When MoNbN (P3m1) is calculated with PBE, the electronic DOS in a window of about ±0.2 eV centered on the Fermi energy is 0.642 states/eV per atom and the mean carrier speed at the Fermi energy is 5.302 10⁵ m/s.

When Al5P3As2 (R3m) (+2% uniaxial strain along [0001]) is calculated with MACE-MPA-0 (machine-learned potential), the strain-induced change in total energy is 3.758 meV/atom and the uniaxial stress (tension positive) is 2.781 GPa.

When Mg2CdZn3O6 (R3) (+2.4% uniaxial strain along [0001]) is calculated with HSE03, the calculated E$_{g}$ is 2.64 eV.

When VSnPtSe6 (P3m1) is calculated with rev-vdW-DF2, the average volume per atom is 22.5 Å^3/atom.

When ordered SnZr$_{0.5}$Ti$_{0.5}$O$_{3}$ (P4mm, No. 99) is calculated with LAK, the m$_{h}$* (harmonic average over directions) is 0.573 m₀.

When Co3 Cu2 Ni3 (P$\bar{4}$m2, No. 115) is calculated with PBEsol, the formation energy per atom is 0.11 eV per atom.

We ran HSE06 on In1 P1 (P6$_{3}$mc, No. 186) (same cell size and shape as InAs) and found that its calculated E$_{g}$ is 0.74 eV. As measured, In1 P1 (P63mc) has a band gap of 1.42 eV (nanostructure, 300 K, photoluminescence).

When Mo1 Re1 S2 Se2 (P$\bar{6}$m2, No. 187) is calculated with PBE+D3(BJ), the a-axis lattice constant is 3.259 Å, the lattice constant c is 12.16 Å, the density is 7.481 g/cm^3 and the mean nearest-neighbor separation is 2.458 Å.